DFT results

A sheet of GeSc2Se2Te2 was studied in PBE+rVV10L, where its calculated Eg equals 0.00 eV.
Within HSE06@PBE, GaAl2BN4 in Cm is found to have a calculated Eg of 4.77 eV.
Within HSE06@PBE, ordered Ge0.5Si2.5N4 in No. 82 (biaxially strained by +0.75% in the (100) plane) is found to have a calculated Eg of 5.00 eV.
Within r2SCAN+rVV10, CuBiAsCl in R3m (at 4 GPa) is found to have a calculated Eg of 0.58 eV.
AgScF4 in No. 166 (with the lattice vectors of NaScF4) was studied in rSCAN, where its calculated Eg equals 2.89 eV.
Within revPBE, La2PdNiGa4 in No. 38 (under uniaxial strain of -0.5% in the [010] direction) is found to have a calculated Eg of 0.00 eV.
BaCaTi2O6 in No. 225 (biaxially strained by -0.75% in the (111) plane) was studied in PBE0, where its calculated Eg equals 3.99 eV.
Within HSE06@PBE, TaIrS4 in No. 31 (biaxially strained by +1.6% in the (001) plane) is found to have a calculated Eg of 1.11 eV.
ordered CdS0.2Se0.8 in No. 160 (biaxially strained by +3% in the (001) plane) was studied in DFT-PBE, where its calculated Eg equals 0.52 eV.
Within HSEsol, Ba2ZrTiO6 in No. 99 is found to have a calculated Eg of 3.86 eV. Measurements on Ba2ZrTiO6 (alloy, Pm-3m) find a band gap of 3.3 eV (diffuse reflectance).
TiNbRu4IrAl3 in No. 38 (biaxially strained by -2.25% in the (100) plane) was studied in vdW-DF-cx, where its calculated Eg equals 0.00 eV.
Within GFN1-xTB (tight binding), WMoS2Se2 in No. 156 (biaxially strained by -2.4% in the (0001) plane) is found to have a calculated Eg of 1.15 eV. Experiment gives WMoS2Se2 (alloy, P63/mmc) an optical gap of 1.74 eV (nanostructure, UV-Vis absorbance).
Within DFT-r2SCAN, AlBNP in No. 156 (biaxially strained by +1% in the (0001) plane) is found to have a calculated Eg of 1.53 eV.
TiSn3O8 in No. 71 was studied in DFT-r2SCAN, where its calculated Eg equals 2.47 eV.
Within DFT-r2SCAN, Ga3P2Sb in No. 119 is found to have a calculated Eg of 0.89 eV. Experiment gives Ga3P2Sb (alloy, F-43m) a band gap of 1.7 eV (film, spectroscopic ellipsometry).
Within DFT (LDA), CrTiMoN3 in No. 156 (with the lattice vectors of CrTiZrN3) is found to have a calculated Eg of 0.00 eV.
Within HSE06@PBE, AgYSe2 in No. 156 (with the lattice vectors of AgBiSe2) is found to have a calculated Eg of 1.96 eV.
TiRuBi in No. 189 (pressure: 2 GPa) was studied in RPBE, where its calculated Eg equals 0.00 eV.
Within HSE06@PBE, SnSiGe2O8 in No. 44 is found to have a calculated Eg of 3.62 eV.
Within DFT-HSE06, a two-dimensional (2D) nanosheet of CrSBr (uniaxially strained in-plane by -2.4%, normal to a shortest lattice vector) is found to have a calculated Eg of 1.81 eV.
Within DFT-PBE, In3Ga2AlP6 in No. 8 is found to have a calculated Eg of 0.84 eV.
In7P5As2 in No. 160 was studied in WC, where its calculated Eg equals 0.24 eV.
ordered In0.5Ga0.5S in No. 186 was studied in PBE0@PBE, where its calculated Eg equals 2.48 eV.
Y2Sc3N5 in C2/m (+0.75% biaxial strain in the (001) plane) was studied in DFT (LDA), where its calculated Eg equals 0.00 eV.